Simulation summary

LDA predicts that TiPtS2Te2 (No. 10) (remark: doubtful: it relaxed to a cell whose proportions differ from the given one's by over 8%) has an average DOS within approximately ±0.2 eV of the Fermi level of 0.439 states/eV per atom. BEEF-vdW predicts that WTa5Al2 (No. 115) has an average DOS within approximately ±0.2 eV of the Fermi level of 1.321 states/eV per atom. r2SCAN gives Ba2FePtO6 (No. 225) ((110)-plane biaxial strain: +1.6%) an average DOS within approximately ±0.2 eV of the Fermi level of 0.342 states/eV per atom, a spin polarisation near the Fermi level of -93.15 %, a max. atomic spin moment ms of 3.963 Bohr magnetons, an E_strain of 5.672 meV per atom and a mean in-plane stress (negative in compression) of 4.513 GPa. HSE06 predicts that IrGeTe4 (No. 10) (cell parameters taken from IrSnTe4) has an average DOS within approximately ±0.2 eV of the Fermi level of 0.334 states/eV per atom. r2SCAN predicts that ordered Ge0.5Si2.5C (No. 6) (remark: doubtful: the k-mesh, or the interpolation on it, may be too coarse) has an average DOS within approximately ±0.2 eV of the Fermi level of 0.178 states/eV per atom. HISS gives Pt2Pd3Ni3 (Pmmm) (remark: doubtful: the cell isn't fully relaxed) an average DOS within approximately ±0.2 eV of the Fermi level of 0.397 states/eV per atom, a spin polarisation near the Fermi level of -50.27 % and a max. atomic spin moment ms of 1.468 Bohr magnetons. HSE12 gives WNi8 (I4/mmm) an average DOS within approximately ±0.2 eV of the Fermi level of 0.420 states/eV per atom. r2SCAN+SOC gives HfWAg (P4/nmm) an average DOS within approximately ±0.2 eV of the Fermi level of 0.445 states/eV per atom. r2SCAN-L predicts that W2RuAg (P4/mmm) has an average DOS within approximately ±0.2 eV of the Fermi level of 0.607 states/eV per atom and a mean Fermi speed of 4.582 10⁵ m/s. PBEsol gives SrPbBi2 (No. 123) (cell parameters taken from SrGaBi2) an average DOS within approximately ±0.2 eV of the Fermi level of 0.608 states/eV per atom and a mean Fermi speed of 7.142 10⁵ m/s. r2SCAN gives neptunium monosulfide (No. 221) an average DOS within approximately ±0.2 eV of the Fermi level of 1.633 states/eV per atom, a mean Fermi speed of 1.253 10⁵ m/s, a spin polarisation near the Fermi level of 94.00 % and a max. atomic spin moment ms of 4.501 Bohr magnetons. In experiments on NpS (Fm-3m), the ordered moment is 0.7 μB (for Np). r2SCAN+rVV10 gives Ta2Ru4CoNi (No. 123) (-3% [001] uniaxial strain) an average DOS within approximately ±0.2 eV of the Fermi level of 0.983 states/eV per atom. HISS gives Cd3Sn2Se2Te3 (No. 12) an average DOS within approximately ±0.2 eV of the Fermi level of 0.030 states/eV per atom. PBEsol predicts that chromium ditelluride (No. 58) ((001)-plane biaxial strain: +0.5%) (remark: not the ground state) has an average DOS within approximately ±0.2 eV of the Fermi level of 0.545 states/eV per atom, a max. atomic spin moment ms of 2.327 Bohr magnetons, an E_strain of 0.530 meV per atom and a mean in-plane stress (negative in compression) of 0.762 GPa. PBEsol predicts that LaYRe2CSi2 (No. 8) has an average DOS within approximately ±0.2 eV of the Fermi level of 0.545 states/eV per atom. PBEsol+SOC predicts that Lu3ZrAs4 (No. 65) (cell parameters taken from Y3ZrAs4) has an average DOS within approximately ±0.2 eV of the Fermi level of 0.257 states/eV per atom. SG4 predicts that YZnAl (No. 194) ((0001) plane strained biaxially by -3.6%, remaining dimensions unchanged) (remark: doubtful: the average over energy may be far from the value at the Fermi level itself, and can even change the other way) has an average DOS within approximately ±0.2 eV of the Fermi level of 0.564 states/eV per atom. LDA gives WRe2S6 (No. 187) an average DOS within approximately ±0.2 eV of the Fermi level of 0.603 states/eV per atom. LAK gives Ca2Cu3AlGe4 (No. 115) an average DOS within approximately ±0.2 eV of the Fermi level of 0.244 states/eV per atom. r2SCAN predicts that calcium disulfide (No. 164) has an average DOS within approximately ±0.2 eV of the Fermi level of 1.085 states/eV per atom and a mean Fermi speed of 2.585 10⁵ m/s. PBEsol predicts that Nb3Co3Al2 (No. 155) has an average DOS within approximately ±0.2 eV of the Fermi level of 0.804 states/eV per atom. r2SCAN gives Ta3W4 (No. 139) an average DOS within approximately ±0.2 eV of the Fermi level of 0.605 states/eV per atom. WC gives Co3Cu3Sn2 (No. 38) an average DOS within approximately ±0.2 eV of the Fermi level of 0.912 states/eV per atom, a spin polarisation near the Fermi level of -35.17 % and a max. atomic spin moment ms of 0.883 Bohr magnetons. PBEsol predicts that AgCu3 (No. 12) has an average DOS within approximately ±0.2 eV of the Fermi level of 0.290 states/eV per atom and a mean Fermi speed of 10.23 10⁵ m/s.